KEuP4O12 (P21/c): calculated and measured properties

### Volume
| source | value | notes |
|---|---|---|
| DFT (r2SCAN) | 13.57 Å³/atom | calculated |
| expt. | 13.45 Å³/atom | 296 K, diffraction |